Formula & Symmetry & Case & Method & Remark & Result & measured \\
\hline
MgHfZn2 intermetallic & Fm-3m & - & DFT (PBEsol) & - & density of states within about 0.2 eV of the Fermi level 0.289 states/eV per atom; mean Fermi velocity 5.909 10⁵ m/s; shear modulus (Hill average) 52.63 GPa; Young's modulus (Hill average) 132.8 GPa; elastic constant C11 138.2 GPa; elastic constant C12 70.43 GPa & - \\
FePt2Hg & P4/mmm & - & HISS & - & density of states within about 0.2 eV of the Fermi level 0.211 states/eV per atom; spin polarisation near the Fermi level -25.13 %; largest spin moment on one atom 3.749 μB & - \\
magnesium monoxide & R3m & - & DFT (PBEsol) & - & calculated smallest direct gap 3.441 eV & MgO (Fm-3m): band gap 7.8 eV (direct) \\
ZrReS4 (zirconium rhenium sulfide) & Cm & - & r2SCAN+D3(BJ) & without LO-TO splitting & highest zone-center phonon 399 cm-1 & - \\
SrTlB2O6 & R-3 & - & DFT (PBEsol) & - & density of states within about 0.2 eV of the Fermi level 0.485 states/eV per atom; shear modulus (Hill average) 29.36 GPa; Young's modulus (Hill average) 79.42 GPa; elastic constant C11 153.1 GPa; elastic constant C12 83.49 GPa; elastic constant C13 68.47 GPa & - \\
In2Ag2SnSb (indium silver tin antimonide) & P4mm & - & DFT (PBEsol) & - & volume 23.4 Å³/atom & - \\
LaZnCu4 intermetallic & F-43m & on the lattice of LaAuCu4 & DFT-LDA & - & calculated band gap 0.00 eV & - \\
MgScSn2 intermetallic & P4/mmm & - & AM05 & - & volume 22.4 Å³/atom & - \\
ZrW2S2Se4 & P-3m1 & - & r2SCAN+rVV10 & - & calculated band gap 0.00 eV & - \\
RhSn2 intermetallic & I4/mcm & +3% biaxial strain in the (110) plane, other dimensions held & DFT (PBEsol) & - & lowest optical phonon at the zone centre (negative if imaginary) 81.33 cm⁻¹ & - \\
PtIr2Cu3 intermetallic & P-6m2 & +2.25% biaxial strain in the (0001) plane & HSE06 hybrid DFT & - & density of states within about 0.2 eV of the Fermi level 0.651 states/eV per atom; mean in-plane stress, positive in tension 10.56 GPa & - \\
NiCuGa2 intermetallic & I-4m2 & - & PET-OMat-S (machine-learned potential) & - & lowest optical phonon at the zone centre (negative if imaginary) 106.4 cm⁻¹ & - \\
Be2Zn4S5Se & P3m1 & - & DFT (PBEsol) & - & elastic constant C13 46.13 GPa; elastic constant C33 167.6 GPa; elastic constant C44 32.81 GPa; Poisson's ratio (Hill average) 0.294; longitudinal speed of sound in a polycrystal 5.734 km/s; transverse speed of sound in a polycrystal 3.095 km/s & - \\
Al2B3P5 & Imm2 & - & PET-OMAD-S (machine-learned potential) & - & mean lattice thermal conductivity at 300 K 63.09 W/(m K); mean lattice thermal conductivity at 300 K with a single isotope of each element 64.12 W/(m K) & - \\
RbAgAlF6 (rubidium silver aluminum fluoride) & C2 & - & HSE06 hybrid DFT & - & volume 17.4 Å³/atom & - \\
RbMg4As3 & P4/mmm & - & PET-OMat-S (machine-learned potential) & without LO-TO splitting & highest zone-center phonon 297 cm-1 & - \\
GaAlNAs & R3m & on the lattice of GaAlNP & r2SCAN meta-GGA & - & mean distance to the nearest neighbour 2.035 Å; mean distance from the As site to its 4 nearest neighbours 2.306 Å & - \\
scheelite scandium orthovanadate & - & - & SevenNet-0 (machine-learned potential) & without LO-TO splitting & highest zone-center phonon 781 cm-1 & highest zone-centre phonon 826.1 cm⁻¹ (powder, Raman) \\
ScTaAg8 intermetallic & P4/m & - & MACE-MPA-0 (machine-learned potential) & - & shear modulus (Hill average) 34.74 GPa; Young's modulus (Hill average) 93.51 GPa; elastic constant C11 138.8 GPa; elastic constant C12 82.31 GPa; elastic constant C13 86.99 GPa; elastic constant C33 122.5 GPa & - \\
NaLi5H4At2 & C222 & - & r2SCAN meta-GGA & - & density 4.128 g/cm³; mean distance to the nearest neighbour 2.260 Å; lattice constant a 5.912 Å; lattice constant b 11.06 Å; lattice constant c 5.927 Å; mean distance from Na to its 2 nearest neighbours 2.332 Å & - \\
Cs2PbBr6 & Fm-3m & - & r2SCANh & - & calculated band gap 1.29 eV & - \\
CsGaPH & P3m1 & - & DD-RSH-CAM & - & calculated band gap 2.45 eV & - \\
GaAl6P7 & R3m & on the lattice of GaAl6As7 & r2SCAN meta-GGA & - & mean distance to the nearest neighbour 2.457 Å; mean distance from the P site to its 4 nearest neighbours 2.458 Å & - \\
La4SnSe3 (lanthanum tin selenide) & I4/mmm & +1.6% uniaxial strain along [100] & r2SCAN meta-GGA & without LO-TO splitting & highest zone-center phonon 173 cm-1 & - \\